## sodium lithium neptunium chloride (Na2LiNpCl8) (No. 10)
r2SCAN+U results
volume: 27 Å³/atom

## intermetallic KBaHgBi (No. 216)
r2SCAN+rVV10 results
volume: 36 Å³/atom

## strontium palladium oxide (SrPdO3) (No. 186)
r2SCAN meta-GGA results
volume: 14 Å³/atom

## Mn(O2)2 (No. 10)
r2SCAN meta-GGA results
volume: 10 Å³/atom

## copper magnesium iridium oxide (CuMg2IrO6) (No. 14)
r2SCAN+U results
volume: 10 Å³/atom

## Ba2UTiS6 (C2/m)
r2SCAN+rVV10 results
volume: 25 Å³/atom

## CaBePH (No. 156)
r2SCAN meta-GGA results
volume: 14 Å³/atom

## lanthanum magnesium copper silicide (LaMgCu2Si2) (No. 164)
r2SCAN meta-GGA results
volume: 18 Å³/atom

## intermetallic Sr6Mg3Zn (No. 11)
r2SCAN meta-GGA results
volume: 39 Å³/atom

## C10H12O8 (No. 2)
r2SCAN+rVV10 results
volume: 9 Å³/atom
experiment: volume = 9.93 Å³/atom (295 K, diffraction)

## potassium beryllium fluoride (K2Be2F7) (No. 12)
r2SCAN meta-GGA results
volume: 14 Å³/atom

## intermetallic Hf3Zr3CrBi2 (No. 189)
r2SCAN meta-GGA results
volume: 22 Å³/atom

## rubidium potassium silver bromide (Rb3K2AgBr6) (No. 12)
r2SCAN+rVV10 results
volume: 35 Å³/atom

## zirconium vanadium oxide (ZrVO4) (No. 65)
r2SCAN+U results
volume: 11 Å³/atom

## Mg2Ag5Al5 (Pmmm)
r2SCAN meta-GGA results
volume: 18 Å³/atom

## intermetallic Sc3Pt2AuIn3 (No. 189)
r2SCAN meta-GGA results
volume: 20 Å³/atom